Calculated properties

## rock-salt PbSe [Fm-3m], under 4 GPa pressure
PET-MAD-S 1.6 (machine-learned potential) results
volume: 27.5 Å³/atom
measured: PbSe (Fm-3m) at ambient pressure: volume = 28.67 Å³/atom (298 K, diffraction)